With r2SCAN+U, we obtain for CeK$_{3}$F$_{6}$ (space group P2$_{1}$/c) a calculated energy gap of 2.36 eV.
Calculations on Ni$_{4}$MnSb (space group F$\bar{4}$3m) with r²SCAN yield a calculated energy gap of 0.00 eV.
With r2SCAN+D4, we obtain for ordered NbI$_{3.5}$Cl$_{0.5}$ (space group Cc) a calculated energy gap of 0.81 eV.
Calculations on CdNaKTe$_{2}$ (space group I$\bar{4}$m2) with HSE06 yield a calculated energy gap of 1.77 eV.
Calculations on SeO$_{2}$ (space group Pbcm) with HSE06 yield a calculated energy gap of 4.49 eV.
With r²SCAN, we obtain for FeMn$_{3}$P$_{4}$ (space group Cc) a calculated energy gap of 0.00 eV.
Calculations on PdS$_{2}$O$_{7}$ (space group P2$_{1}$) with r2SCAN+rVV10 yield a calculated energy gap of 1.95 eV.
With rev-vdW-DF2, we obtain for SiTe2 (space group C222) a calculated energy gap of 0.29 eV.
Calculations on ReTi$_{2}$O$_{6}$ (space group P4$_{2}$/mnm) with r²SCAN yield a calculated energy gap of 0.00 eV.
With HSE06, we obtain for AsClF4 (space group Cmcm) a calculated energy gap of 5.40 eV.
Calculations on TaRuRb$_{2}$O$_{6}$ (space group Imm2) with r2SCAN+rVV10 yield a calculated energy gap of 1.06 eV.
With r2SCAN+U, we obtain for FeCo$_{3}$Zn$_{2}$O$_{8}$ (space group R$\bar{3}$m) a calculated energy gap of 1.95 eV.
Calculations on SrBrCl (space group P3m1) with HSE06+D3 yield a calculated energy gap of 5.91 eV.
With HSE06, we obtain for HfLu$_{2}$SrO$_{6}$ (space group P2$_{1}$) a calculated energy gap of 5.45 eV.
With HSE06, we obtain for LuSc3S6 (space group C2/m) a calculated energy gap of 1.95 eV.
Calculations on BiLi$_{2}$K (space group P6$_{3}$/mmc) with HSE06 yield a calculated energy gap of 0.61 eV.
Calculations on chalcopyrite GaAgSe$_{2}$ (space group I$\bar{4}$2d) with HSE06 yield a calculated energy gap of 1.39 eV. In experiments on it, the band gap is 1.83 eV.
With r²SCAN, we obtain for CsBH4 (space group F-43m) a calculated energy gap of 6.10 eV.
Calculations on WTaNaO$_{6}$ (space group R3) with r²SCAN yield a calculated energy gap of 4.41 eV.
With DD-r2SCANH with spin-orbit coupling, we obtain for Ag$_{2}$NaPO$_{4}$ (space group I$\bar{4}$2m) a calculated energy gap of 4.05 eV.
Calculations on Co$_{4}$Si (space group R$\bar{3}$m) with r²SCAN yield a calculated energy gap of 0.00 eV.
With PBE, we obtain for LaTeCl (space group P4/nmm) a calculated energy gap of 0.69 eV.
With r²SCAN, we obtain for LaPtZn2 (space group Pnma) (no spin) a calculated energy gap of 0.00 eV.
Calculations on ScNaTe$_{2}$ (space group P$\bar{3}$m1) with HSE06 yield a calculated energy gap of 1.33 eV. Measurements on ScNaTe2 (R-3m) find a band gap of 1.2 eV (powder, optical absorption).